First-principles data

Within HSE06+D3, orthorhombic perovskite CaZrO3 is found to have a bulk modulus of 172 GPa. When it is measured, the bulk modulus is 154 GPa.
Within optB88-vdW, A15 Mo3Ga is found to have a lattice constant a of 4.966 Å. In experiments on it, a = 4.944 Å (A15).
Within DFT (PBEsol), tetragonal scheelite BiVO4 is found to have an electronic permittivity of 7.20.
RbTbSe2 in R-3m was studied in rev-vdW-DF2, where its lattice constant a equals 4.213 Å and its lattice constant c equals 23.709 Å. In the lab, it shows a = 4.22, c = 23.631 Å (153 K, diffraction).
Within r²SCAN+rVV10, Y5Sn3 in P6_3/mcm is found to have a net magnetic moment of 0.03 μB/atom.
Within revPBE+D3, Ba2V2Te2O11 in P2_1/m is found to have a lattice constant a of 7.512 Å, a lattice constant b of 7.715 Å, a lattice constant c of 9.623 Å and a cell angle β of 93.82 degrees.
Within HSEsol, δ-Er2S3 is found to have a volume of 22.4 Å³/atom. Measurements on it find a volume of 22.95 Å³/atom (diffraction).
Within rev-vdW-DF2, α-quartz-type GaAsO4 is found to have an isotropic shear modulus of 21.4 GPa, an isotropic Young's modulus of 53.9 GPa, an isotropic Poisson's ratio of 0.258, an elastic constant C11 of 53.8 GPa, an elastic constant C12 of 22.3 GPa and an elastic constant C13 of 24.4 GPa. In the lab, it shows a C11 of 59.32 GPa (single crystal, Brillouin spectroscopy) and a C12 of 21.1 GPa (single crystal, Brillouin spectroscopy).
Within HSE06+D3, rock-salt TmAs in Fm-3m (remark: 4f levels left out) is found to have a calculated band gap of 0.00 eV.
Within BLYP, monoclinic GeP (remark: it relaxed far from the starting structure) is found to have a formation energy of -0.03 eV/atom. Measurements on GeP (C2/m) find a formation enthalpy of -21 kJ/mol (298.15 K).
Within DFT (PBE), Dy2O3 in Ia-3 is found to have a formation energy of -3.57 eV/atom. In the lab, Dy2O3 (Ia-3) shows a formation enthalpy of -1863.1 kJ/mol (298 K).
monoclinic NaNiO2 was studied in B3LYP, where its lattice constant a equals 5.417 Å, its lattice constant b equals 2.833 Å, its lattice constant c equals 5.632 Å and its cell angle β equals 111.38 degrees. Experiment gives it a = 5.319, b = 2.845, c = 5.583 Å (Rietveld refinement of powder X-ray and neutron diffraction, on the paper's own axes).
γ-CuI in F-43m was studied in PBE+D3, where its elastic constant C33 equals 57.8 GPa, its elastic constant C44 equals 21.7 GPa and its elastic constant C66 equals 21.7 GPa. Experimentally, it has a C44 of 18.2 GPa (sphalerite).
Within DD-RSH-CAM, Na2Ti3O7 in P21/m (on the r2SCAN structure) is found to have a calculated least direct gap of 6.52 eV. In the lab, it shows an optical gap of 3.7 eV (pristine, undoped, UV-vis diffuse reflectance).
MoPt2-type VPt2 in Immm was studied in DFT (PBE), where its volume equals 14.7 Å³/atom. When VPt2 (Immm) is measured, the volume is 14.39 Å³/atom (diffraction).
Within vdW-DF-cx, hexagonal Pd2Ge in P-62m is found to have a net magnetic moment of 0.00 μB/atom.
Within QSGW with the vertex, tetragonal MgF2 (geometry optimized with r2SCAN) is found to have a calculated least direct gap of 13.75 eV. Experimentally, it has a band gap of 12.0 eV.
Within HISS, Ba2YInSe5 in Cmc2_1 (based on the r²SCAN-rVV10 crystal structure) is found to have a calculated band gap of 2.40 eV. Measurements on it find a band gap of 2.31 eV (powder, diffuse reflectance).
CaTaO2N in Pmc2_1 was studied in optB86b-vdW, where its volume equals 12.3 Å³/atom.
Within DFT-LDA, PbFCl-type SrClF is found to have a formation energy of -3.54 eV/atom.
3R-ZrCl2 was studied in rev-vdW-DF2, where its volume equals 21.3 Å³/atom. As measured, it has a volume of 21.33 Å³/atom (diffraction).
zinc-blende InP was studied in DFT (PBEsol), where its volume equals 25.4 Å³/atom. As measured, InP (F-43m) has a volume of 25.03 Å³/atom (diffraction).
Within optB86b-vdW, α-Nb2C in Pnma is found to have a lattice constant a of 10.935 Å, a lattice constant b of 3.087 Å and a lattice constant c of 4.964 Å.
Within LAK, FeO in Fm-3m is found to have a volume of 9.9 Å³/atom. As measured, FeO (Fm-3m) has a volume of 10.12 Å³/atom (298 K, diffraction).
Within RPBE, cadmoindite (CdIn2S4) is found to have a lattice constant a of 11.139 Å. Experimentally, it has a = 10.797 Å.
Within optB86b-vdW, RbY(TeO3)2 in Pnma is found to have a volume of 17.5 Å³/atom. In the lab, it shows a volume of 17.90 Å³/atom (298 K, diffraction).
Within MS2, 1T-HfTe2 in P-3m1 is found to have a longitudinal speed of sound of 2.27 km/s, a transverse speed of sound of 1.49 km/s and a Debye temperature of 149 K.
Within vdW-DF2, A15 V3Ga is found to have a longitudinal speed of sound of 4.99 km/s, a transverse speed of sound of 0.999 km/s and a Debye temperature of 109 K. When it is measured, the Debye temperature is 310 K (calorimetric, 0 K value, argon-quenched from 1250 °C).
Within revPBE, Hf3Si2 in P4/mbm is found to have a lattice constant a of 7.062 Å and a lattice constant c of 3.690 Å. Measurements on it find a = 6.988, c = 3.675 Å (X-ray diffraction).
Within PET-MAD (a learned potential that was trained on r²SCAN), at its own relaxed structure and not DFT's, YGa2 in P6/mmm is found to have a volume of 20.7 Å³/atom. Experiment gives it a volume of 21.05 Å³/atom (diffraction).
Within MS2, ZnAl2O4 spinel in Fd-3m is found to have a formation energy of -2.72 eV/atom. Measurements on it find a formation enthalpy of -3.06 eV/atom (cubic).
Within HSE06 with spin-orbit coupling, rock-salt SnTe (based on the r²SCAN-rVV10 crystal structure) is found to have a calculated band gap of 0.07 eV. In experiments on it, the band gap is 0.2 eV.